DFT results

β-InSe was studied in HSE06, where its theoretical lowest direct bandgap equals 1.20 eV and its theoretical Eg (with SOC) equals 1.17 eV. In the lab, it shows a band gap of 1.34 eV (12 K, photoluminescence).
Within HSE06, SrGaSiH (P3m1) is found to have a theoretical lowest direct bandgap of 1.72 eV.
MnAu3(BrO3)6 (P-1) was studied in HSE06, where its theoretical lowest direct bandgap equals 1.51 eV.
Cd2Ru2O7 (Fd-3m) was studied in r2SCAN, where its theoretical lowest direct bandgap equals 0.49 eV.
CaMgO2 (R-3m) was studied in HSE06, where its theoretical lowest direct bandgap equals 6.05 eV.
RbYSe2 (R-3m) was studied in HSE06, where its theoretical lowest direct bandgap equals 3.62 eV.
Within HSE06, Ba3Nd4O9 (Cc) (remark: 4f levels left out) is found to have a theoretical lowest direct bandgap of 4.96 eV.
Within HSE06, Rb2SnO3 (Cmcm) is found to have a theoretical lowest direct bandgap of 3.94 eV, a theoretical Eg (with SOC) of 3.94 eV, a ρ of 4.84 g/cm3 and a formation energy ΔEcp relative to the most competing phases of -39 meV/atom.
Within HSE06, CuPt(CN)4 (Cmcm) is found to have a theoretical lowest direct bandgap of 3.38 eV and a theoretical Eg (with SOC) of 3.20 eV.
BaGdCl5 (C2/c) was studied in HSE06, where its theoretical lowest direct bandgap equals 5.23 eV and its theoretical Eg (with SOC) equals 5.05 eV.
Within HSE06, FeSbTe (P21/c) is found to have a theoretical lowest direct bandgap of 1.06 eV.
Within HSE06, Sr3P3N7 (P2/c) is found to have a theoretical lowest direct bandgap of 4.66 eV and a theoretical Eg (with SOC) of 4.54 eV.
Within HSE06, Sr2CdZnS4 (I-42m) is found to have a theoretical lowest direct bandgap of 2.94 eV and a theoretical Eg (with SOC) of 2.63 eV.
Within HSE06, K2HoF5 (Pnma) (remark: 4f levels left out) is found to have a theoretical lowest direct bandgap of 9.35 eV.
LaAgCdAs2 (P3m1) was studied in HSE06, where its theoretical lowest direct bandgap equals 1.04 eV and its theoretical Eg (with SOC) equals 0.94 eV.
Sc6WO12 (R-3) was studied in HSE06, where its theoretical lowest direct bandgap equals 4.93 eV, its theoretical Eg (with SOC) equals 4.72 eV, its ρ equals 5.00 g/cm3 and its formation energy ΔEcp relative to the most competing phases equals 5 meV/atom.